{"formula": "rock-salt InAs", "case": "under uniaxial strain of -1.5% in the [110] direction", "xc": "PET-MAD-S 1.6 (machine-learned potential)", "E(ε) − E(0) [meV per atom]": 0.998, "uniaxial stress (+ tensile, − compressive) [GPa]": -0.978}
{"formula": "RbSnInCl6", "sg": "P312, #149", "xc": "HISS", "shear modulus (VRH average) [GPa]": 2.63, "modulus of elasticity (Hill average) [GPa]": 7.41, "C11 [GPa]": 24.31, "C12 [GPa]": 22.31, "C13 [GPa]": 9.11, "C33 [GPa]": 12.00}
{"formula": "pyrite-type SiN2", "case": "+2% [111] uniaxial strain, lateral dimensions fixed", "xc": "M05", "calculated minimum direct band gap [eV]": 7.753}
{"formula": "Ba2SrV2O8", "sg": "R-3m, #166", "xc": "r2SCAN meta-GGA", "reciprocal of the direction-averaged inverse hole effective mass [m0]": 2.586}
{"formula": "Ac2Lu2Te5S", "sg": "Cm", "case": "-2.4% biaxial strain in the (010) plane", "xc": "r2SCAN meta-GGA", "E(ε) − E(0) [meV per atom]": 12.38, "⟨σ∥⟩ (tension positive) [GPa]": -2.567}
{"formula": "MgAuPtAl", "sg": "F-43m", "xc": "OFR2", "calculated energy band gap [eV]": 0.00}
{"formula": "KNaTeBr6", "sg": "P312, #149", "xc": "DFT-LDA", "lowest zone-centre optic mode frequency (negative when imaginary) [cm-1]": -29.76}
{"formula": "AgInTe2", "sg": "R-3m, #166", "xc": "r2SCAN meta-GGA", "calculated energy band gap [eV]": 0.00, "experiment": "AgInTe2 (I-42d): band gap 0.96 eV"}